At the HSE06 hybrid DFT level, a sheet of ZrSSe shows a calculated lowest direct band-gap energy E<sub>dir</sub> of 2.080 eV.
At the DFT (PBEsol) level, HfRh3 (space group Pm-3m) (-1.2% biaxial strain in the (001) plane) shows a mean atomic volume of 14.6 A^3/atom. Experimentally, unstrained HfRh3 (Pm-3m) has a volume of 14.96 Å³/atom (diffraction).
According to DFT (PBE), MgSSeZn (space group No. 156) ((0001) in-plane biaxial strain of +1.5%) (remark: without LO-TO splitting) has a highest Γ-point phonon frequency of 327 cm^-1.
According to SevenNet-l3i5 (machine-learned potential), the Fe-Co-Pd compound FeCo<sub>2</sub>Pd (space group No. 10) has a B<sub>0</sub> of 198 GPa.
At the DFT (PBEsol) level, CuPt-ordered In2AsSb (space group R3m) (-1.6% biaxial strain in the (11-20) plane) shows a lattice parameter a of 4.421 angstrom, a unit-cell edge length c of 21.53 angstrom, a ρ<sub>calc</sub> of 5.745 g cm⁻³, an average nearest-neighbour interatomic distance of 2.663 angstrom, a d<sub>min</sub>(As–first shell) of 2.615 angstrom and a d<sub>max</sub> from As to its first coordination shell of 2.689 angstrom.
According to DFT (PBEsol), W2MoSe9 (space group P-3m1) has an E<sub>f</sub> of 0.22 eV atom⁻¹.
At the PBEsol+D3 level, calcium cadmium iodide (CaCdI<sub>4</sub>) (space group No. 12) shows an E<sub>f</sub> of -1.65 eV atom⁻¹.
At the DFT (PBEsol) level, the Ag-Cd compound AgCd (space group No. 187) shows a N(E) within ~0.2 eV of E<sub>F</sub> of 0.295 states/eV per atom and a ⟨v<sub>F</sub>⟩ of 12.70 10⁵ m/s.
According to PBE+D3(BJ), Bi<sub>4</sub>Se<sub>3</sub>Te<sub>3</sub> (space group No. 6) ((001) in-plane biaxial strain of +1%) has a mean atomic volume of 30.8 A^3/atom.
According to MACE-MPA-0+D3(BJ) (machine-learned potential), polar orthorhombic hafnium oxide (space group No. 29) has an E<sub>f</sub> of -3.79 eV atom⁻¹. Experiment gives HfO2 (phase not stated) a formation enthalpy of -271 kcal/mol (298 K).
According to HSE06 hybrid DFT, alpha-cobalt sulfate has a total magnetic moment per atom of 0.50 Bohr magnetons per atom.
According to PET-OMat-S (machine-learned potential), TiSi3O8 (space group C2/m) has a mean atomic volume of 8.7 A^3/atom.
At the DFT (PBE) level, the Ti-Pt-Ni compound Ti<sub>7</sub>Pt<sub>15</sub>Ni<sub>6</sub> (space group No. 164) shows a largest atomic spin magnetic moment of 0.000 Bohr magnetons.
At the PBE+U level, Gd2ErFeSi3 (space group Cmcm) shows an E<sub>f</sub> of -0.65 eV atom⁻¹.
According to MACE-MPA-0 (machine-learned potential), magnesium tin oxide (Mg<sub>2</sub>SnO<sub>3</sub>) (space group No. 164) has an E<sub>f</sub> of -2.11 eV atom⁻¹.
According to rev-vdW-DF2, AlBN<sub>2</sub> (space group No. 187) (in the unit cell of GaBN<sub>2</sub>) has a calculated lowest direct band-gap energy E<sub>dir</sub> of 2.369 eV.
According to PET-OMat-S (machine-learned potential), copper nickel aluminum selenide (CuNi<sub>4</sub>AlSe<sub>8</sub>) (space group No. 216) (remark: without LO-TO splitting) has a highest Γ-point phonon frequency of 316 cm^-1.
According to DFT (PBE), Al<sub>3</sub>NSb<sub>2</sub> (space group No. 156) ((0001)-plane biaxial strain: -3.6%, cell clamped out of plane) (remark: doubtful) has a density of states at the Fermi level of 0.397 states/eV per atom and an E<sub>strain</sub> of 22.28 meV atom⁻¹.
At the DFT (PBEsol) level, magnesium scandium gallium carbide (MgScGaC<sub>2</sub>) (space group No. 115) shows a lattice parameter a of 3.774 angstrom, a unit-cell edge length c of 5.043 angstrom, a ρ<sub>calc</sub> of 3.768 g cm⁻³ and an average nearest-neighbour interatomic distance of 2.246 angstrom.
According to DFT (PBE), Pd2GeSi (space group P21/m) (+1.5% uniaxial strain along [010]) has a lattice parameter a of 5.703 angstrom, a b lattice parameter of 3.556 angstrom, a unit-cell edge length c of 6.261 angstrom, a ρ<sub>calc</sub> of 8.201 g cm⁻³, an average nearest-neighbour interatomic distance of 2.476 angstrom and a d<sub>min</sub>(Pd–first shell) of 2.441 angstrom.
At the PBE0@PBE level, hafnium tin oxide (HfSn<sub>3</sub>O<sub>8</sub>) (space group No. 10) ((001) in-plane biaxial strain of +1.2%) shows a calculated E<sub>g</sub> of 3.98 eV.
At the AM05 level, copper silver iodide (CuAgI<sub>2</sub>) (space group No. 115) shows a calculated lowest direct band-gap energy E<sub>dir</sub> of 1.119 eV.
At the DFT (PBE) level, barium lanthanum gallium oxide (BaLaGaO<sub>4</sub>) (space group No. 107) (uniaxial ε_[001] = +3%, ε<sub>⊥</sub> = 0) (remark: without LO-TO splitting) shows a highest Γ-point phonon frequency of 539 cm^-1.
At the DFT (PBEsol) level, scandium yttrium aluminum oxide (Sc<sub>2</sub>YAlO<sub>6</sub>) (space group No. 187) shows a mean atomic volume of 12.1 A^3/atom.
According to DFT (PBE), antiperovskite La3AlN (space group Pm-3m) has a N(E) within ~0.2 eV of E<sub>F</sub> of 0.518 states/eV per atom, a Hill-averaged shear modulus G<sub>H</sub> of 43.82 GPa, a Young's modulus E in the Hill approximation of 108.0 GPa, an elastic constant C<sub>11</sub> of 133.1 GPa, an elastic constant C<sub>12</sub> of 34.39 GPa and an elastic constant C<sub>44</sub> of 40.48 GPa.
At the rev-vdW-DF2 level, Pd2Se3S (space group P21) (+2% biaxial strain in the (001) plane) shows a lattice parameter a of 5.894 angstrom, a b lattice parameter of 5.992 angstrom, a unit-cell edge length c of 7.002 angstrom, a ρ<sub>calc</sub> of 6.470 g cm⁻³, an average nearest-neighbour interatomic distance of 2.374 angstrom and a d<sub>min</sub>(Pd–first shell) of 2.417 angstrom.
According to rigid-ion Morse (force field), SrZrO3 (space group Cmcm) has a mean atomic volume of 14.1 A^3/atom. In experiments on SrZrO3 (Pnma), the volume is 13.79 Å³/atom (diffraction).
According to DFT (PBEsol), Ge<sub>2</sub>HfO<sub>8</sub>Si (space group No. 65) (remark: without LO-TO splitting) has a highest Γ-point phonon frequency of 853 cm^-1.
According to DFT (PBE), silicon carbide (space group No. 156) ((0001)-plane biaxial strain: +1.5%, cell clamped out of plane) (remark: without LO-TO splitting) has a highest Γ-point phonon frequency of 890 cm^-1. In the lab, unstrained SiC (3-layer polytype, F-43m) shows a highest zone-centre phonon of 795 cm⁻¹ (Raman).
According to HSE06 hybrid DFT, titanium dioxide (space group No. 205) (in the unit cell of SnO<sub>2</sub>) has a calculated lowest direct band-gap energy E<sub>dir</sub> of 2.680 eV. Measurements on unstrained TiO2 (anatase, I41/amd) find a smallest direct gap of 3.5 eV.
According to PET-MAD-S 1.6 (machine-learned potential), platinum palladium silicide (PtPdSi<sub>2</sub>) (space group No. 31) (uniaxial strain ε = -3% along [100]) has a mean atomic volume of 14.8 A^3/atom.
At the SevenNet-l3i5 (machine-learned potential) level, lanthanum manganese iron silicide (La<sub>4</sub>Mn<sub>3</sub>FeSi<sub>4</sub>) (space group No. 121) shows an E<sub>f</sub> of -0.55 eV atom⁻¹.